Simulation summary

- Zn4AtI7 (space group Cm, #8): HSE06 computed smallest direct gap 2.413 eV
- Ta2CrRu (space group Fm-3m, #225): GGA-PBEsol computed band gap Eg 0.00 eV
- Pt2Cu3 (space group R-3m, #166): PET-OMat-S (machine-learned potential) (remark: without LO-TO splitting) highest optical phonon frequency at Γ 247 cm^-1
- VSn2PtS8 (space group P-3m1, #164), AFM stacking of FM (10-10) layers: HSE06 net spin moment 0.00 Bohr magnetons per atom
- D1a MoNi4: r²SCAN volume per atom 11.3 Å3/atom [experiment: volume = 11.66 Å³/atom (diffraction)]
- CsBiSe2 (space group R3m, #160): r²SCAN volume per atom 34.4 Å3/atom
- InAlO3 (space group R3c, #161), -1.5% (0001) biaxial strain, out-of-plane dimension fixed: SCAN harmonic mean of the directional hole effective masses 2.256 m0, E(ε) − E(0) 9.669 meV/atom, mean biaxial stress (tension positive) -9.417 GPa
- TiP (space group Fm-3m): rev-vdW-DF2 volume per atom 15.4 Å3/atom